Calculated properties

Formula & Space group & System & Theory & Remark & Result & measured \\
\hline
wurtzite SiGe & - & -4.5% uniaxial strain along [11-20] & vdW-DF-C09 & - & lowest optical phonon at the zone centre (negative if imaginary) 62.16 cm⁻¹ & - \\
GeSi14C & P3m1, No. 156 & +1.6% uniaxial strain along [11-20] & PET-OMat-S (machine-learned potential) & - & energy relative to the unstrained cell 1.997 meV/atom; uniaxial stress, positive in tension 2.120 GPa & - \\
Si7Ge3Sn4 & R3m, No. 160 & +3% biaxial strain in the (10-10) plane, other dimensions held & PBEsol & - & mean distance to the nearest neighbour 2.513 Å; shortest distance from Ge to its first shell of neighbours 2.448 Å; longest distance from Ge to its first shell of neighbours 2.608 Å & - \\
AlScN2 & R-3m, No. 166 & +3% uniaxial strain along [11-20] & r²SCAN & - & hole mass (harmonic mean over directions) 0.480 m_e; energy relative to the unstrained cell 10.56 meV/atom; uniaxial stress, positive in tension 11.04 GPa & - \\
Co2SeS & P-6m2, No. 187 & - & PBEsol & - & elastic constant C13 133.3 GPa; elastic constant C33 256.2 GPa; elastic constant C44 16.33 GPa; Poisson's ratio (Hill average) 0.405; longitudinal speed of sound in a polycrystal 5.405 km/s; transverse speed of sound in a polycrystal 2.158 km/s & - \\
SnSiC2 & P63mc, No. 186 & -1% uniaxial strain along [0001] & PBE & - & volume 13.3 Å³ per atom & - \\
antifluorite Rb2Se & Fm-3m & - & r2SCAN+D3(BJ) & - & calculated smallest direct gap 2.574 eV & - \\
Al7Co & P-6m2, No. 187 & - & PET-OMat-S (machine-learned potential) & - & lowest optical phonon at the zone centre (negative if imaginary) 22.47 cm⁻¹ & - \\
TaVO5 & P21/m & - & PBEsol & - & volume 12.9 Å³ per atom & TaVO5 (Pnma): volume 16.19 Å³/atom (diffraction) \\
hcp Pd & - & +1% biaxial strain in the (10-10) plane & PBEsol & - & volume 14.7 Å³ per atom & unstrained Pd (Fm-3m): volume 14.75 Å³/atom (diffraction) \\
GeSi2 & Imma, No. 74 & - & PBEsol & - & shear modulus (Hill average) 58.24 GPa; Young's modulus (Hill average) 142.3 GPa & - \\
β-SrSi2 & I41/amd & - & PBE & - & volume 23.0 Å³ per atom & volume 22.63 Å³/atom (diffraction) \\
ZnTe & F-43m & +1% biaxial strain in the (110) plane & PBEsol & doubtful & static permittivity 11.7 & unstrained ZnTe (zincblende, F-43m): static permittivity 10.4 \\
ZrGeSi4N8 & Pm, No. 6 & -1.2% biaxial strain in the (001) plane & GFN1-xTB (tight binding) & - & calculated band gap 1.78 eV & - \\
HfTiSi4 & F222 & - & PBEsol & doubtful: it includes the strain energy of another functional's geometry & energy of formation -0.61 eV per atom & - \\
In2Cu & P-3m1, No. 164 & at 1 GPa & PBE+D3(BJ) & - & volume 20.2 Å³ per atom & - \\
PtZrSi & F-43m, No. 216 & - & PET-MAD-S 1.6+D3(BJ) (machine-learned potential) & - & lowest optical phonon at the zone centre (negative if imaginary) 222.4 cm⁻¹ & - \\
Zr3Hf3O2 & C2, No. 5 & +1% biaxial strain in the (001) plane & PBE & - & calculated band gap 0.00 eV & - \\
ω-Ti & - & - & PBE & - & resistivity times mean free path, ρλ (in the basal plane) 15.35 10⁻¹⁶ Ω m²; resistivity times mean free path, ρλ (along c) 17.21 10⁻¹⁶ Ω m²; energy relative to the hcp structure -5.96 meV/atom & - \\
MoTi3N2 & Imm2, No. 44 & -1.5% uniaxial strain along [001] & r²SCAN & - & longest distance from N to its first shell of neighbours 2.106 Å; mean transverse strain 0.384 % & - \\
Y2O3 & P21/m, No. 11 & +1.5% biaxial strain in the (010) plane, other dimensions held & PBE0@PBE & - & calculated smallest direct gap 5.336 eV & unstrained Y2O3 (cubic, Ia-3): band gap 5.6 eV \\
Sn5C4Ge & P3m1 & - & PET-OMAD-S (machine-learned potential) & doubtful: it relaxed to a cell whose proportions differ from the given one's by over 8% & energy of formation 0.73 eV per atom & - \\
WTi2N3 & I4/mmm, No. 139 & - & PET-OMAD-S (machine-learned potential) & - & volume 9.5 Å³ per atom & - \\
VLaLiAs2 & Pmmm, No. 47 & - & rSCAN & doubtful: it includes the strain energy of another functional's geometry & energy of formation -0.87 eV per atom & - \\
LaBr2 & - & sheet & PBEsol & - & density of states within about 0.2 eV of the Fermi level 1.494 states/eV per atom & - \\
Ga2PAs & P3m1, No. 156 & - & GFN1-xTB (tight binding) & - & volume 23.2 Å³ per atom & - \\
PtFe6Mn & P4/mmm, No. 123 & +1% uniaxial strain along [110] & PBE & - & density of states within about 0.2 eV of the Fermi level 1.072 states/eV per atom; spin polarisation near the Fermi level 16.04 %; largest spin moment on one atom 2.407 μB & - \\
OsNbLi2N6 & R-3, No. 148 & - & MACE-MPA-0 (machine-learned potential) & - & elastic constant C44 59.21 GPa & - \\
Hf2ZrS6 & R-3 & +1% biaxial strain in the (0001) plane & vdW-DF-cx & - & lowest optical phonon at the zone centre (negative if imaginary) 52.82 cm⁻¹ & - \\
ZnMg7Ca4 & Amm2, No. 38 & -1% biaxial strain in the (001) plane & PBEsol & - & lattice constant a 9.612 Å; lattice constant b 6.096 Å; lattice constant c 10.65 Å; density 2.107 g/cm³; mean distance to the nearest neighbour 3.120 Å; shortest distance from Zn to its first shell of neighbours 2.899 Å & - \\
VTaLi2O6 & R3, No. 146 & +3% uniaxial strain along [0001], other dimensions held & optB88-vdW & doubtful & mean electron mass 2.53 electron masses & - \\
SbNbP2Cl2 & P3m1 & - & PBE+D3(BJ) & - & lattice constant a 3.471 Å; lattice constant c 12.30 Å; density 4.495 g/cm³; mean distance to the nearest neighbour 2.597 Å & - \\